First-principles data

Calculations on AlB3N4 (space group Pm) (+1% uniaxial strain along [100]) with rev-vdW-DF2 yield a m$_e$* of 0.71 m0. Calculations on NiPdSi2 (space group P21/m) with SevenNet-0 (machine-learned potential) yield a lowest zone-center optical phonon frequency (negative if imaginary) of 91.73 cm-1. Calculations on tetragonal iron fluoride FeF$_2$ (space group P4$_2$/mnm) (-1% uniaxial strain along [110]) with PBEsol (remark: not the ground state) yield a volume of 11.7 Å³/atom. Experimentally, unstrained FeF2 (P42/mnm) has a volume of 12.16 Å³/atom (diffraction). With PBE+D3(BJ), we obtain for trigonal In$_4$TeSe$_2$S (space group P3m1) a ρ of 5.327 g/cm3, a mean nearest-neighbour distance of 2.680 Å, a cell parameter a of 4.068 Å, a lattice constant c of 16.90 Å and a ⟨d$_{NN}$⟩ (In site, 4-fold coordination) of 2.709 Å. With HSE06, we obtain for tetragonal hafnium vanadium oxide HfVO$_4$ (space group P$\bar{4}$m2) a magnetic moment per atom of 0.17 μB/atom. With HSE06, we obtain for monoclinic Ge$_2$Sb$_2$Te$_5$ (space group Cm) (+3% uniaxial strain along [001], other dimensions held) (remark: doubtful: the gap is so narrow that the bands may be crossed or inverted) a calculated minimum vertical band gap of 0.250 eV. As measured, unstrained Ge2Sb2Te5 (hexagonal, P-3m1) has an optical gap of 0.5 eV. Calculations on orthorhombic BN (space group Fmm2) (-1.5% biaxial strain in the (010) plane) with rev-vdW-DF2 yield a distance from N to its farthest first-shell neighbor of 1.428 Å and a strain along the (010) plane normal of -0.146 %. With PBEsol, we obtain for rhombohedral Al$_4$C$_2$TeSe (space group R3m) a ρ of 3.977 g/cm3, a mean nearest-neighbour distance of 2.107 Å, a cell parameter a of 3.544 Å, a lattice constant c of 77.97 Å and an average distance from the Al site to its first coordination shell of 2.031 Å. Calculations on hcp Nb (space group P6$_3$/mmc) with revPBE yield a volume of 18.9 Å³/atom. In the lab, Nb (Im-3m) shows a volume of 17.98 Å³/atom (diffraction). Calculations on trigonal yttrium oxide Y$_2$O$_3$ (space group P$\bar{3}$m1) (on the lattice of La2O3) with PBEsol (remark: without LO-TO splitting) yield a highest optical phonon frequency at Γ of 419 cm-1. Experimentally, unstrained Y2O3 (Ia-3) has a highest zone-centre phonon of 592 cm⁻¹ (powder, Raman). Calculations on monoclinic tungsten titanium silicide WTiSi$_2$ (space group Pm) (+1.6% uniaxial strain along [100]) with PBE yield a calculated E$_g$ of 0.00 eV. Calculations on trigonal Pb$_6$SeS$_2$Te$_3$ (space group P31m) with PBE+rVV10L yield a hole effective mass m$_h$* harmonically averaged over directions of 0.518 m0. Calculations on Hf3Si3N8 (space group C2) with PBEsol yield a calculated minimum vertical band gap of 1.758 eV. Calculations on orthorhombic intermetallic Ag$_3$Cu$_3$Sn$_2$ (space group Pmm2) with LDA yield a cell parameter a of 4.425 Å, a b of 5.747 Å, a lattice constant c of 4.899 Å, a ρ of 10.02 g/cm3 and a mean nearest-neighbour distance of 2.698 Å. With LDA, we obtain for tetragonal lead copper cadmium oxide Pb$_2$CuCdO$_4$ (space group P4/mmm) a volume of 15.7 Å³/atom. With r²SCAN, we obtain for tetragonal yttrium tantalum oxide YTaO$_4$ (space group P$\bar{4}$m2) (remark: doubtful) a m$_e$* of 0.74 m0. With GLLB-SC, we obtain for rhombohedral Zr$_3$Si$_3$N$_8$ (space group R$\bar{3}$m) a m$_e$* of 0.60 m0. With SevenNet-l3i5 (machine-learned potential), we obtain for RuZr2N3 (space group P-3m1) an E$_{form}$ of -0.92 eV/atom. Calculations on hexagonal scandium ruthenium phosphide ScRuP (space group P$\bar{6}$2m) with PBEsol yield a cell parameter a of 6.485 Å, a lattice constant c of 3.605 Å, a ρ of 6.716 g/cm3 and a mean nearest-neighbour distance of 2.510 Å. Calculations on SiGe (space group Pm) (-1% uniaxial strain along [001]) with HSEsol yield a calculated E$_g$ of 0.80 eV. When Si0.5Ge0.5 (alloy, amorphous) is measured, the optical gap is 1.45 eV (film, hydrogenated a-Si,Ge:H, about 50 at.% Ge, glow discharge, Tauc plot). Calculations on hexagonal hafnium niobium aluminum carbide HfNbAlC (space group P6$_3$mc) with r²SCAN yield a ρ of 8.368 g/cm3 and a mean nearest-neighbour distance of 2.380 Å. Calculations on cubic barium magnesium iridium oxide Ba$_2$MgIrO$_6$ (space group Fm$\bar{3}$m) with PBE yield a ρ of 7.157 g/cm3, a mean nearest-neighbour distance of 2.163 Å, a cell parameter a of 8.168 Å and a ⟨d$_{NN}$⟩ (Mg site, 6-fold coordination) of 2.123 Å. Calculations on LaMnCo (space group Imma) with MACE-MPA-0 (machine-learned potential) yield an E$_{form}$ of 0.00 eV/atom. With RPBE+SOC, we obtain for NiFe (space group Pm-3m) a calculated E$_g$ of 0.00 eV.